{"formula": "rhombohedral TiTe₂", "sg": "R3m", "case": "2D form, layer count 4", "xc": "PBE+SOC", "remark": "doubtful", "vacuum work function [eV]": 5.14, "measured": "TiTe2 (1T-CdI2 type, P-3m1): work function 5.5 eV ((001) face, very-low-energy electron diffraction)"}
{"formula": "MAX-phase Ti₂AlN", "case": "(112̄0) slab, film thickness 6.0 Å", "xc": "LDA", "vacuum work function [eV]": 3.38}
{"formula": "tetragonal RhPd", "sg": "P4/mmm", "case": "(110) slab, film thickness 7.7 Å", "xc": "PBEsol", "vacuum work function [eV]": 5.25}
{"formula": "tetragonal Li₄RhH₄", "sg": "I4/m", "case": "(001) slab, film thickness 6.0 Å", "xc": "r2SCAN", "vacuum work function [eV]": 3.10}